Computed values

r2SCAN run on Ni3MgB2 (P6_422) finished: shear modulus μ = 97 GPa, elastic modulus = 252 GPa
r2SCAN run on YCa2SbO6 (P2_1/c) finished: shear modulus μ = 81 GPa, elastic modulus = 206 GPa
r2SCAN run on YSr (P-3m1) finished: shear modulus μ = 13 GPa, elastic modulus = 32 GPa
r2SCAN run on Ir4Rh (I4/m) finished: shear modulus μ = 224 GPa, elastic modulus = 556 GPa
r2SCAN+U run on Ca4MnO5 (C2/m) finished: shear modulus μ = 76 GPa, elastic modulus = 190 GPa
r2SCAN+rVV10 run on PtBrCl (R-3m) finished: shear modulus μ = 5 GPa, elastic modulus = 14 GPa
r2SCAN run on LaPd2GaSi (P4/nmm) finished: shear modulus μ = 35 GPa, elastic modulus = 95 GPa
r2SCAN run on Ag6Ba5 (Cmmm) finished: shear modulus μ = 12 GPa, elastic modulus = 30 GPa
r2SCAN run on ZnCu3Mg2 (P6_3/mmc) finished: shear modulus μ = 46 GPa, elastic modulus = 119 GPa
r2SCAN+U run on Ca2GeO4 (Pnma) finished: shear modulus μ = 48 GPa, elastic modulus = 123 GPa
r2SCAN run on Al12Si (Im-3) finished: shear modulus μ = 31 GPa, elastic modulus = 82 GPa
r2SCAN+rVV10 run on Be2ZnS3 (Cmc2_1) finished: shear modulus μ = 55 GPa, elastic modulus = 138 GPa
r2SCAN run on Zr2BiO2 (I4/mmm) finished: shear modulus μ = 72 GPa, elastic modulus = 185 GPa
r2SCAN run on corundum-type gallia finished: shear modulus μ = 104 GPa, elastic modulus = 271 GPa; vs lab value: Ga2O3 (R-3c): Young's modulus = 283.4 GPa (film, (0001) face, nanoindentation); Ga2O3 (β, C2/m): shear modulus = 88 GPa (Voigt average from measured single-crystal stiffnesses)
r2SCAN run on GaPd2 (Pnma) finished: shear modulus μ = 48 GPa, elastic modulus = 132 GPa
r2SCAN run on LiBiO3 (Pccn) finished: shear modulus μ = 57 GPa, elastic modulus = 143 GPa
r2SCAN run on AlGaAg2O4 (P2/c) finished: shear modulus μ = 56 GPa, elastic modulus = 150 GPa
PBEsol run on forsterite (dimagnesium silicate) finished: shear modulus μ = 77 GPa, elastic modulus = 192 GPa; vs lab value: shear modulus = 80.5 GPa (forsterite), Young's modulus = 201 GPa (orthorhombic, 293 K, polycrystal average from single-crystal data)
r2SCAN run on MgBaSbF (P4/nmm) finished: shear modulus μ = 25 GPa, elastic modulus = 64 GPa
r2SCAN+rVV10 run on MgY2BaO5 (Pnma) finished: shear modulus μ = 77 GPa, elastic modulus = 194 GPa
r2SCAN run on Hf12CdCa7O32 (Cm) finished: shear modulus μ = 51 GPa, elastic modulus = 136 GPa
r2SCAN run on Sn2Hf3 (P4/mbm) finished: shear modulus μ = 67 GPa, elastic modulus = 170 GPa
r2SCAN+U run on TbMnO3 (Pnma) finished: shear modulus μ = 79 GPa, elastic modulus = 206 GPa
r2SCAN run on Sn3La5Ca (P6_3/mcm) finished: shear modulus μ = 25 GPa, elastic modulus = 63 GPa
r2SCAN+rVV10 run on Er8GdEu7Te16 (R-3m) finished: shear modulus μ = 32 GPa, elastic modulus = 81 GPa
r2SCAN run on Ru2La3B2N3 (I4/mmm) finished: shear modulus μ = 66 GPa, elastic modulus = 175 GPa
r2SCAN run on Fe2TiO5 (iron(III) titanate) (P-1) finished: shear modulus μ = 60 GPa, elastic modulus = 155 GPa
r2SCAN run on AgYSrS3 (C2/m) finished: shear modulus μ = 31 GPa, elastic modulus = 81 GPa
r2SCAN+rVV10 run on Be2MgN2 (P-3m1) finished: shear modulus μ = 184 GPa, elastic modulus = 423 GPa
r2SCAN run on Y4InS2 (Cmcm) finished: shear modulus μ = 40 GPa, elastic modulus = 103 GPa
r2SCAN run on Ba2PN3 (Cmce) finished: shear modulus μ = 40 GPa, elastic modulus = 105 GPa
r2SCAN run on LaCaN4 (C2) finished: shear modulus μ = 35 GPa, elastic modulus = 93 GPa